Simulation summary

v2-sregTM gives Fe2RuNi2Cu (#5) a net magnetic moment μ of 0.84 μB/atom. DFT (r2SCAN) gives V6Au (R-3) a cell volume per atom of 13.8 Å^3/atom. DFT-PBEsol gives a (11-20) slab of sodium bisulfide (NaHS) (#160) (6.6 Å thick film) a theoretical direct band gap of 3.141 eV. hybrid DFT (HSE06) gives a Fe substitutional on S (Fe_S) in gallium monosulfide (GaS) (#166) (1 out of 26) a theoretical largest eigenvalue gap in the neighborhood of the Fermi level of 1.796 eV, a theoretical HOMO-LUMO energy gap ΔEHL of 1.796 eV, a total magnetic moment per cell of 2 μB and a max. atomic spin moment ms of 2.961 μB. As measured, GaS (3-layer polytype, R-3m) has a band gap of 2.55 eV (film, room-temperature photoluminescence).